## C₂FKO₆Pb₂ (P6₃/mmc, hexagonal)
r²SCAN+D3(BJ) results
calculated bandgap energy: 3.72 eV
expt.: band gap 3.9 eV (UV-vis absorption edge)

## Au₂CaSrZn₂ (P3̄m1, trigonal)
HSE results
calculated bandgap energy: 0.00 eV

## YTlGeBr6, (11-20) film, about 14 Å thick (on the ordered crystal's own axes), with Cl for the outermost Br
GGA-PBEsol results
calculated bandgap energy: 3.30 eV

## Co₂La₃N₃Si₂ (1 0 0) surface (I4/mmm, tetragonal), 7.5 Å film
HSE results
calculated bandgap energy: 0.00 eV